Simulation summary

- VCsBr₃ [P6₃/mmc], -1.5% biaxial strain parallel to (0001): PET-OMat-S+D3(BJ) (machine-learned potential) atomic volume 30.8 Å3/atom; vs experimental value: unstrained VCsBr3 (P63/mmc): volume 31.36 Å³/atom (diffraction)
- MnCaSi [P4/nmm], uniaxial strain ∥ [001]: +0.75%: r²SCAN magnetic moment 0.81 μ_B/atom
- Zn₂HgTe₃ [P6₃mc]: r²SCAN formation energy per atom -0.41 eV/atom
- Ga4SbAs3 [P3m1]: GGA-PBE atomic volume 25.4 Å3/atom
- GaAl₅N₆ [P4/mmm]: PET-OMAD-S (machine-learned potential) formation energy per atom -1.18 eV/atom
- GaSc₂Y₂N₅ [R3m]: PET-OMat-S (machine-learned potential) bulk modulus B_0 174 GPa
- InGaP2 [P-4m2], on the lattice of InAlP2: r²SCAN directionally averaged hole effective mass (harmonic mean) 0.210 mₑ
- ZrHfN₂ [Pmmn], +1% biaxial strain parallel to (001): r²SCAN strain energy per atom 4.151 meV atom⁻¹, average in-plane stress (σ_xx + σ_yy)/2 (tensile > 0) 5.744 GPa
- EuAl2 [Fd-3m]: GGA-PBEsol length of lattice vector a 7.948 Å, density ρ 5.448 g cm⁻³, average nearest-neighbor distance ⟨d_NN⟩ 2.972 Å; vs experimental value: a = 8.121 Å (Cu2Mg type), density 5.098 g/cm³ (X-ray density)
- CdNaP [P6₃mc]: GGA-PBEsol formation energy per atom -0.25 eV/atom
- Cd₂PbS₃ [Cc], uniaxial strain ∥ [010]: -1.2%: GGA-PBEsol strain energy per atom 0.065 meV atom⁻¹, uniaxial normal stress (compression negative) -0.076 GPa
- PdBi [P6₃/mmc]: r²SCAN near-Fermi-level density of states (DOS, window half-width ≈ 0.2 eV) 0.435 states/eV per atom, Fermi velocity averaged over the Fermi surface 8.956 10⁵ m/s
- Al₃In₅N₈ [P3m1], -1.6% biaxial strain parallel to (0001): GGA-PBE (remark: doubtful: the gap is so narrow that the bands may be inverted) directionally averaged hole effective mass (harmonic mean) 0.241 mₑ
- rock-salt TaC [Fm-3m], at 3 GPa: RPBE atomic volume 11.2 Å3/atom; vs experimental value: TaC (Fm-3m) at ambient pressure: volume 11.04 Å³/atom (diffraction)
- TaZrHfN₃ [P-3m1]: GGA-PBE (remark: doubtful: it includes the strain energy of another functional's geometry) formation energy per atom -1.57 eV/atom
- YSc2InN4 [I-4m2], -1% uniaxial strain along [110]: PET-OMat-S (machine-learned potential) atomic volume 12.7 Å3/atom
- In2GaTe2Se [Immm], at 1 GPa: PET-OMat-S (machine-learned potential) atomic volume 27.2 Å3/atom
- Ni3Ag3Sn2 [Amm2], -1% biaxial strain in the (001) plane: AM05 near-Fermi-level density of states (DOS, window half-width ≈ 0.2 eV) 0.582 states/eV per atom
- Pt₆MoNb [P-6m2]: r2SCAN+rVV10 (remark: doubtful: it includes the strain energy of another functional's geometry) formation energy per atom -0.49 eV/atom
- NbTaC₂ [P-6m2], -2.4% biaxial strain parallel to (11-20): GGA-PBE near-Fermi-level density of states (DOS, window half-width ≈ 0.2 eV) 0.800 states/eV per atom, Fermi velocity averaged over the Fermi surface 3.373 10⁵ m/s, strain energy per atom 28.30 meV atom⁻¹, average in-plane stress (σ_xx + σ_yy)/2 (tensile > 0) -16.58 GPa
- Al2TeSe, sheet: PET-OMat-S (machine-learned potential) lowest optical-branch frequency at the BZ center (negative for an imaginary mode) 29.47 cm⁻¹
- Pd₆FeMn [P4/mmm], fixed MnFeNi₆ cell: GGA-PBEsol magnetic moment 0.98 μ_B/atom
- GaAl7N8 [Cm]: GGA-PBEsol atomic volume 10.6 Å3/atom
- Ta₃SbN₄O₄ [Cm]: GGA-PBEsol (remark: doubtful) directionally averaged hole effective mass (harmonic mean) 1.161 mₑ